## PTeO4F in P-1
r²SCAN+D4 results
average volume per atom: 14 Å³/atom

## tetragonal Ca₂NF in I4₁/amd, tetragonal, compare: mixture
RPBE against the same mixture results
E_RPBE(compound) − E_RPBE(competing-phase mixture): -44 meV/atom

## monoclinic Mn₂FeOF₅ in Cm, monoclinic
r²SCAN+rVV10 results
energy separation between spin-up and spin-down conduction band minima: 2.05 eV

## monoclinic NaLi₄TaO₅ in C2/m, monoclinic
DFT-HSE06 results
computed bandgap energy: 5.3 eV

## hexagonal RbVCl₃ in P6₃/mmc, hexagonal
r²SCAN+rVV10 results
E_form: -2.0 eV atom⁻¹

## orthorhombic Ba₂Ge in Pnma, orthorhombic
DFT-HSE06 results
E_form: -0.6 eV atom⁻¹

## TaWNi in P4/nmm
DFT-PBE results
volumetric mass density: 15.56 g/cc
decomposition energy ΔE_d (compound minus competing phases): 21 meV/atom
energy of cohesion: 7.29 eV atom⁻¹
Fermi-level density of states: 0.47 per eV per atom

## orthorhombic AgNiF₃ in Cmcm, orthorhombic
r²SCAN+U results
largest site-resolved magnetic moment: 1.74 μ_B
net magnetization: 0.00 T
magnetic energy difference ΔE = E_other − E_FM (lowest-energy other order): -14 meV per magnetic atom

## cubic Ce₃Ga in Pm3̄m, cubic
DFT-r2SCAN results
K_0: 40 GPa

## Y2NiFeO6 in P21/c
r²SCAN+U results
remark: the magnetic order is undecided
largest site-resolved magnetic moment: 3.91 μ_B
net magnetization: 0.00 T
magnetic energy difference ΔE = E_other − E_FM (lowest-energy other order): -45 meV per magnetic atom

## tetragonal KPd₂As₂ in I4/mmm, tetragonal
DFT-r2SCAN results
E_form: -0.5 eV atom⁻¹

## MgSnN2 in Pna21
DFT-HSE06 results
computed smallest valence-to-conduction band separation at the same k-point: 2.27 eV
experiment: MgSnN2 (alloy, Fm-3m): band gap = 2.3 eV

## orthorhombic RaYMn₂O₅ in P222₁, orthorhombic
DFT-r2SCAN results
magnetic moment: 0.0 Bohr magnetons per atom

## orthorhombic Sr₂CoSbO₆ in Cmc2₁, orthorhombic
DFT-r2SCAN results
E_form: -2.2 eV atom⁻¹

## orthorhombic KTiF₅ in I2₁2₁2₁, orthorhombic
DFT-PBEsol results
E_form: -3.3 eV atom⁻¹

## monoclinic MnGeO₃ in P2₁/c, monoclinic, double counting: following, kelvin: 600
PBEsol+DMFT at 600 K results
magnetic-ion PDOS normalized to the total DOS at the poorer DMFT gap edge (0 when the gap is absent or determined by a wide band): 0.0 %